Computed values

TeSeO₄ (P2₁) / G0W0 with spin-orbit coupling / computed energy gap 4.23 eV
As₂SeS₂ (P2₁) / hybrid DFT (HSE06) / computed energy gap 2.28 eV [observed: As2SeS2 (amorphous): optical gap 1.79 eV (298 K, photon energy where absorption coefficient is about 8 cm-1, optical transmission)]
HfOCl₂ (Immm) / r2SCAN+rVV10 / magnetic moment 0.00 μ_B/atom
Ca₅P₈ (C2/m) / r2SCAN+rVV10 / computed energy gap 1.28 eV
SrLaOs₂N₄ (I4/mmm) / DFT-PBEsol / volume 14.0 Å³ per atom
K₂AuSb (Cmcm), carriers: electrons / a model fitted to full electron-phonon transport (PBEsol, on bands fitted to HSE06's, with spin-orbit coupling) / peak directionally averaged thermoelectric power factor for electrons, predicted by a model fit to full matrix elements 7.2 μW/(cm K²)
KLaPdO3 (C2/m), temperature: 300 / DFT (r2SCAN) / maximum directional lattice thermal conductivity at 300 K from the Boltzmann transport equation with r2SCAN 5.07 W m⁻¹ K⁻¹ / lattice thermal conductivity along the least conductive direction at 300 K (r2SCAN) 1.40 W m⁻¹ K⁻¹ / lattice thermal conductivity anisotropy κ_max/κ_min at 300 K (r2SCAN) 3.6 / isotopically pure average lattice thermal conductivity at 300 K (r2SCAN, BTE) 3.68 W m⁻¹ K⁻¹ / r2SCAN average phonon linewidth-to-frequency ratio at 300 K 4.3 % / Wigner coherence term as a fraction of the total lattice thermal conductivity at 300 K (r2SCAN, Boltzmann transport) 8 %
LuNiCu₄ (F-43m) / DFT (r2SCAN) / width of the photon-energy range with indefinite permittivity 0.00 eV / chroma C* 10 / CIELAB lightness 84 / a* -1 / CIE b* 10 / minimum plasma energy over polarizations 4.59 eV
Ba2H3I (P-3m1) / DFT (r2SCAN) / dn_avg/dP 21.04 10⁻³ per GPa / stress-optical constant C_max 17.89 per TPa / maximum acousto-optic figure of merit M2 for longitudinal waves 19.9 10⁻¹⁵ s³/kg
MgHfAl₂ (P4/mmm) / DFT (r2SCAN) / theoretical density 5.95 g/cc / atomisation energy per atom 4.11 eV atom⁻¹ / density of states at the Fermi level 0.274 per eV per atom
Li₂BeGe (P6₃/mmc) / DFT (r2SCAN) / volume 14.2 Å³ per atom
(HF)3(NF3) (R3) / rev-vdW-DF2 / magnetic moment 0.00 μ_B/atom
BaS₂O₃ (Pnma) / hybrid DFT (HSE06) / clamped-ion dielectric permittivity ε(∞) 3.14 / lowest zone-center optical phonon frequency -5 cm^-1 / highest optical phonon frequency for q → 0 including the nonanalytic term 1194 cm^-1
tungsten(V) oxytribromide (C2/m) / DFT (r2SCAN) / clamped-ion dielectric permittivity ε(∞) 5.48 / lowest optical phonon frequency 25 cm^-1 / highest optical phonon frequency for q → 0 including the nonanalytic term 747 cm^-1 / greatest of the three principal refractive indices 2.69 / max. principal BEC of W 11.49 e
In₃SeBr₃ (Pmc2₁) / r2SCAN+rVV10 / magnetic moment 0.00 μ_B/atom
layered perovskite Li₂SrTa₂O₇ (I4/mmm) / DFT (r2SCAN) / low-frequency dielectric constant 52.5 [observed: Li2SrTa2O7 (Cmcm): static permittivity 24.2 (powder, microwave dielectric measurement)]
Na₂AlBS₄ (C2/c) / r2SCAN, of the electrons alone, at long wavelengths / linear birefringence 0.081 / refractive index n 2.045
Lu₂MgRu (P4/mmm) / DFT (r2SCAN) / volume 22.5 Å³ per atom
CaCuGa (Imm2), pair: Cu Ga / PET-MAD, in a cluster expansion on structures that the potential relaxed and DFT didn't / disordering temperature from a cluster expansion fitted to a machine-learning potential 590 K / onset temperature of the fully disordered phase (ML-potential cluster expansion) 640 K / cluster-expansion antisite content at 1000 K based on a machine-learning force field 50 % / chemical ordering energy from a cluster expansion fitted to a machine-learning potential 28 meV per atom
La₄Sb₃ (I4/mmm) / DFT-PBEsol / enthalpy of formation -1.11 eV atom⁻¹ [observed: La4Sb3 (I-43d): formation enthalpy -832.1 kJ/mol, or -1.232 eV/atom (300 K, direct-reaction isoperibol calorimetry)]
ZrZnGa₂ (P4/mmm) / DFT (r2SCAN) / magnetic moment 0.00 μ_B/atom
strontium thiocyanate (P-4m2) / DFT (r2SCAN) / enthalpy of formation -0.49 eV atom⁻¹
antiperovskite Ni₃InN / isotropic Eliashberg theory in PBEsol / isotropic Eliashberg Tc 0.0 K
sodium metaaluminate (Fd-3m) / DFT (r2SCAN) / magnetic moment 0.00 μ_B/atom
Cs4PtH4 (P4/nmm) / r2SCAN+rVV10 / volume 42.9 Å³ per atom
CsNb(PO₄)₂ (C2/m) / hybrid DFT (HSE06) / computed energy gap 4.26 eV
tungsten diiodide dioxide (C2/c) / DFT (r2SCAN) / enthalpy of formation -1.35 eV atom⁻¹
HgCdO₂ (C2/m) / optB86b-vdW / enthalpy of formation -0.81 eV atom⁻¹
AuGaO3 (Pmma) / hybrid DFT (HSE06) / computed energy gap 2.73 eV
Sr7Ag2Al12O24 (R3m) / DFT (r2SCAN) / theoretical density 3.00 g/cc / ΔE vs. competing phases 82 meV per atom / atomisation energy per atom 5.92 eV atom⁻¹
cobalt arsenic sulfide (Pca2₁), temperature: 300 / Boltzmann equation in PET-MAD, on a structure that the potential relaxed and DFT didn't / relative weight of the Wigner coherence term in κ_lat at 300 K (BTE with an ML interatomic potential) 0.0 % / 4ph share of the total scattering rate of heat-carrying phonons at 300 K (phonon BTE with an ML potential) 4 % / MLIP-BTE mean free path Λ50 at 50% thermal conductivity accumulation at 300 K 79.3 nm
stibioclaudetite (SbAsO₃) (P2₁/c) / DD-r2SCANH with spin-orbit coupling / computed energy gap 5.41 eV